First-principles data

r²SCAN+D3(BJ) gives Hf₄SnS₇Se₃ in P3m1 an a-axis length of 3.668 Å, a unit-cell edge length c of 29.94 Å, a crystal density of 6.160 g/cm^3 and a mean nearest-neighbor separation of 2.569 Å.

HSE06 gives Mg₃TeSe₂ in Immm (+2% biaxial strain in the (010) plane) an a-axis length of 4.044 Å, a unit-cell edge length b of 5.572 Å, a unit-cell edge length c of 12.17 Å, a crystal density of 4.342 g/cm^3, a mean nearest-neighbor separation of 2.753 Å and a shortest Se–neighbor distance in the first coordination shell of 2.736 Å.

HSE06+D3 predicts that HgB₂C₈N₈ in P3̄m1 (at 1 GPa) has an a-axis length of 7.722 Å, a unit-cell edge length c of 5.837 Å, a crystal density of 2.371 g/cm^3, a mean nearest-neighbor separation of 1.257 Å, a shortest C–neighbor distance in the first coordination shell of 1.148 Å and a longest C bond length in the first coordination shell of 1.152 Å. As measured, HgB2C8N8 (P-3m1) at ambient pressure has a = 7.817, c = 6.017 Å.

r2SCAN gives Co₂Cu₂Al₃ in I4mm an a-axis length of 2.913 Å, a unit-cell edge length c of 19.74 Å, a crystal density of 6.463 g/cm^3 and a mean nearest-neighbor separation of 2.462 Å.